Calculated properties

crystal; symmetry; case; method; remark; result; lab value
double perovskite CaHe2ZrF6; -; neutral point defect V(He), 40-atom simulation cell; r2SCAN+D3(BJ)-ATM; -; "calculated maximum gap around the Fermi energy 7.707 eV; calculated E_LUMO − E_HOMO 7.707 eV"; -
D022 VPd3; I4/mmm; point defect Ti(V), substituted fraction x = 1/8; r2SCAN+D3(BJ)-ATM; doubtful: it includes the strain energy of another functional's geometry; substitution energy E_sub -1.52 eV; -
monoclinic Ti3GaAl2; C2/m; (100)-oriented surface, 16.9-Å-thick slab; PBEsol; -; workfunction 4.02 eV; -
FeCo2PdNi4; P-4m2; Ge substituting for Ni (next to 4 Co, 4 Ni and 4 Pd), 1 in 16; r2SCAN; -; "unit cell dimension a 3.616 Å; cell parameter along the c axis 7.021 Å; average distance from the dopant site to its 12 nearest neighbors 2.592 Å; lattice volume change on a per-atom basis 0.760 %"; -
orthorhombic RuWO5; Pmma; -; r2SCAN; -; cell volume per atom 12.9 Å³ per atom; -
monoclinic Y6N5F; C2/m; (010)-oriented surface, 5.2-Å-thick slab; r2SCAN+SOC; -; density of electronic states g(E) within roughly 0.2 eV on either side of the Fermi level 0.676 states/eV per atom; -
monoclinic ordered Zr0.5Ti0.5O2; C2/m; (001)-oriented surface, 21.7-Å-thick slab; HSE06; -; calculated E_gap 4.13 eV; bulk Zr0.5Ti0.5O2 (alloy, Pbcn): band gap = 3.65 eV (diffuse reflectance at room temperature)
tetragonal USiS; P4/nmm; point defect Ta(U), substituted fraction x = 1/8; v2-sregTM; -; "density of electronic states g(E) within roughly 0.4 eV on either side of the Fermi level 1.042 states/eV per atom; spin polarisation near the Fermi level 57.80 %; total spin magnetic moment of the cell 13.43 μ_B; maximum local spin moment 2.049 μ_B"; -
monoclinic ordered Zr0.5Ti0.5Se2; P2/m; point defect Na(Zr), substituted fraction x = 1/4; r2SCAN+rVV10; -; "unit cell dimension a 5.776 Å; length of lattice vector b 3.700 Å; cell parameter along the c axis 6.561 Å; average distance from the dopant site to its 6 nearest neighbors 2.847 Å; lattice volume change on a per-atom basis -2.148 %"; -
YIrSi3; I4mm; (100) surface, 6.2 Å film; r2SCAN; -; E_surf 1.34 J/m²; -
rhombohedral Nb3V3Pt2; R32; (10-10)-oriented surface, 8.1-Å-thick slab; r2SCAN; -; workfunction 4.10 eV; -
L21 TiPd2In; -; (110)-oriented surface, 11.2-Å-thick slab; r2SCAN+rVV10+SOC; doubtful: it includes the strain energy of another functional's geometry; E_surf 1.69 J/m²; -
eta-Ti3N2; R-3m; -; r2SCAN; -; "unit cell dimension a 2.997 Å; cell parameter along the c axis 21.50 Å"; -
tetragonal Ti2NbGe2; P4/mbm; -; r2SCAN; -; "unit cell dimension a 6.817 Å; cell parameter along the c axis 3.476 Å"; -
cubic PdBiSe; P2_13; -; optB88-vdW; -; cell volume per atom 24.0 Å³ per atom; -
orthorhombic Ga2Al2PAs3; Amm2; point defect Cd(Al) (next to 2 As and 2 P), substituted fraction x = 1/8; PBEsol; -; substitution energy E_sub 1.50 eV; -
tetragonal Y5Ir4Ni; P4/mmm; (101)-oriented surface, 9.8-Å-thick slab; BEEF-vdW; -; workfunction 3.81 eV; -
Ir3Si; I4/mcm; Pb substituting for Si, 1 in 8; TM; doubtful: it includes the strain energy of another functional's geometry; substitution energy E_sub 4.34 eV; -
orthorhombic Sc2O2ClBr; Pmm2; -; GW (G0W0@r2SCAN); -; calculated smallest direct gap 6.554 eV; -
tetragonal Y4InSe3; I4/mmm; -; LDA; -; formation enthalpy -1.60 eV atom⁻¹; -
tetragonal Na2HgSe2; I4/mmm; (110)-oriented surface, 9.0-Å-thick slab; LDA; doubtful: it includes the strain energy of another functional's geometry; E_surf 0.21 J/m²; -
monoclinic Li2CrCl4; C2/c; neutral point defect O(i), 28-atom simulation cell; PBEsol+U; not the ground state; "total spin magnetic moment of the cell 14 μ_B; maximum local spin moment 3.843 μ_B"; -
trigonal SrZnO2 (strontium zincate); P3_121; (10-10)-oriented surface, 6.5-Å-thick slab; PBEsol; -; ionization potential 4.34 eV; -
orthorhombic NbMoSSe3; Pmm2; -; LDA; -; density of electronic states g(E) within roughly 0.4 eV on either side of the Fermi level 0.520 states/eV per atom; -